Computed values

compound	symmetry	system	experimental value	theory	remark	result
ordered CoW0.5Mo0.5O4	P2	uniaxial strain ∥ [100]: -2.4%	-	PBEsol+U	-	maximum site-projected spin moment 2.684 μ_B
Ga2MnO5	Cmcm	-	-	PBE+U	-	maximum site-projected spin moment 3.130 μ_B
Fe1 La2 Mn3 Si4	P-4m2	-	-	PBE	-	maximum site-projected spin moment 2.290 μ_B
Na2VOF5	P31	-	-	PBE+U	-	maximum site-projected spin moment 0.000 μ_B
K3V2F9	P-62c	-	-	PBE+U	-	maximum site-projected spin moment 1.890 μ_B
wolframite NiWO4	-	opposite spins on successive (001) layers	NiWO4 (P2/c): ordered moment 2.25 μB (single crystal, for Ni, single-crystal neutron diffraction)	BLYP	-	maximum site-projected spin moment 1.494 μ_B
Co3 Fe4 O12 Y1	Im-3	-	-	PBE+U	-	maximum site-projected spin moment 4.290 μ_B
Sb1 Te4 V1	-	2D slab	-	HSE06	doubtful: differences from other cells or methods may come from unequal k-meshes, smearings or other settings	maximum site-projected spin moment 1.838 μ_B
Li2CoSnS4	Fmm2	-	-	PBEsol+U	-	maximum site-projected spin moment 2.338 μ_B
Nb1 S8 Ti2 V1	Pmmm	applied [010]–[100] shear of +4.5%	-	HSE06	-	maximum site-projected spin moment 1.457 μ_B
Co1 La2 O4	Cmce	optimized starting from the Cmc2_1 phase	ordered moment 2.9 μB (for Co)	PBEsol	-	maximum site-projected spin moment 1.458 μ_B; energy difference ΔE with respect to the I4/mmm phase -2.07 meV atom⁻¹
KPbVO4	Pnma	-	-	r²SCAN	-	maximum site-projected spin moment 0.000 μ_B